DFT results

Crystal	Symmetry	Functional	Result	experimental value
AlN	F-43m	r²SCAN	bulk modulus 210 GPa	AlN (wurtzite, P63mc): bulk modulus 208 GPa (powder, high-pressure XRD)
K₆Pd₃Br₄Cl₈	Amm2	r2SCAN+rVV10	volumetric mass density 3.12 g/cm3; energy relative to competing phases 1 meV per atom; cohesive energy 3.23 eV per atom	-
Y₂AgGaO₅	P31m	evGW0	computed band gap 4.5 eV	-
Y₄Hf₄N₇	P3̄m1	r²SCAN	computed band gap 0.0 eV	-